Computed values

| crystal | symmetry | system | expt. | functional | remark | result |
|---|---|---|---|---|---|---|
| silicon carbide (SiC) | Imm2 | +3% biaxial strain in the (001) plane | unstrained SiC (6H, P63mc): band gap = 3.0 eV (UV-Vis-NIR transmission) | SCAN0 | - | calculated Eg 1.9 eV |
| ordered ScTa0.5Nb0.5O4 | P-1 | - | - | r²SCAN | doubtful: the cell and its end members may not have kept one structure | alloy formation enthalpy from the P21/c parent compounds ScTaO4 and ScNbO4 0.148 meV per atom |